Calculated properties

According to r2SCAN+DMFT at 600 K, Ag3Zr2F14 (C2/m) has a proportion of the DMFT states at the poorer bandgap edge belonging to one kind of magnetic ion of 63 %. At the r2SCAN meta-GGA level, the (1 1 0) surface of BCoFe (Fmmm, no. 69) shows a surface energy σ of 2.64 J m⁻². According to r2SCAN meta-GGA, gadolinium stannate (Fd-3m, no. 227) has a maximum local magnetic moment of 6.85 μ_B, a μ_0M_s of 0.00 T and an energy of the lowest non-ferromagnetic order relative to the ferromagnetic state of -3 meV per magnetic atom. As measured, Gd2Sn2O7 (Fd-3m) has an ordered moment of 6 μB (pyrochlore, for Gd, 0.1 K, powder neutron diffraction). According to a learned potential, at 300 K with vibrations, on a structure that the potential relaxed and DFT didn't, LiLa2SbO6 (P21/c) has a mean atomic volume at room temperature from a machine-learned force field with lattice vibrations of 12.80 Å3/atom. Measurements on it find a volume of 12.81 Å³/atom (diffraction). According to r2SCAN meta-GGA, Ca2ZrTiSi2O10 (P-1) has an E_f of -3.38 eV atom⁻¹. According to HSE06+D3, SSeSi (P21/c, no. 14) has an atomic volume of 23.3 Å3/atom. At the r2SCAN meta-GGA level, tetrapalladium sulfide (P-421c, no. 114) shows a net magnetic moment μ of 0.00 μB per atom. At the r2SCAN meta-GGA level, OZnZr6 (P-1, no. 2) shows a net magnetic moment μ of 0.00 μB per atom. According to r2SCAN+U, cobalt oxyfluoride (P21, no. 4) has a net magnetic moment μ of 0.00 μB per atom. According to HSE06 hybrid DFT, AsIn2P (P-4m2, no. 115) has a calculated E_gap of 0.83 eV. At the DFT-LDA level, rock-salt cerium nitride shows an atomic volume of 15.2 Å3/atom. Experiment gives it a volume of 15.73 Å³/atom (diffraction). At the r2SCAN meta-GGA level, Zr4MoC4 (I4/m) shows a G-modulus of 141 GPa and an E of 344 GPa. According to r2SCAN meta-GGA, Sc2NiSi (Amm2) has a G-modulus of 50 GPa and an E of 128 GPa. According to r2SCAN+rVV10, CoSn3 (Cmce, no. 64) (spin-restricted) has a calculated E_gap of 0.00 eV. Experiment gives CoSn3 (phase not stated) a band gap of 0 eV (metallic, no gap). According to r2SCAN meta-GGA, aluminum selenide (Cc, no. 9) has a calculated density of 3.81 g cm⁻³, a ΔE vs. competing phases of -44 meV per atom and an E_coh per atom of 3.96 eV atom⁻¹. When it is measured, the density is 3.91 g/cm³ (monoclinic). When Al2Se3 (phase not stated) is measured, the cohesive energy is 3.93 eV per atom (heats of formation). According to AFQMC on the volume (with the RPA's size correction), AsFSr2 (Pmmn, no. 59) has a bulk modulus from auxiliary-field quantum Monte Carlo of 46.8 GPa, a volume from auxiliary-field quantum Monte Carlo of 26.60 Å3/atom and a volume correction ΔV/V from AFQMC of -0.6 %.